Calculated properties

Formula  Symmetry  Case  experiment  Method  Remark  Conduction-band effective mass [m_e]
Cs₂InH₅  P4/mmm  -  -  r2SCAN  -  0.42
MgZn₅S₆  C222  uniaxial strain ε = -1% along [001]  -  HSE06  -  0.21
Ge4SSe2Te  P4mm  -  -  r2SCAN  doubtful: the gap is so narrow that the bands may be inverted  0.20
MgHgCdS₃  P3m1  -  -  LDA  -  0.11
MgPbSnTe₃  P3m1  -  -  r2SCAN  doubtful  0.22
CdHgZn2Te4  Pm  -  -  PBEsol  -  0.04
Cs2Ge2Se5  P21/c  -  -  PBEsol  -  0.42
CaInAlSe₄  I-4  under biaxial strain of +2% in the (100) plane, other dimensions fixed  -  HSE06  -  0.30
C₂₂H₁₀Cl₄N₂  P-1  under 1 GPa  -  PBEsol+D3(BJ)  -  1.97
wurtzite ZnTe  P63mc  -1% uniaxial strain along [11-20]  unstrained ZnTe (F-43m): electron mass = 0.13 m_e  r2SCAN  -  0.12
Mg₂NiO₃  P-3m1  -  -  r2SCAN  -  1.61
K₄CuAgSbBi  Cm  uniaxial strain ε = +1.5% along [001]  -  EV93  -  0.34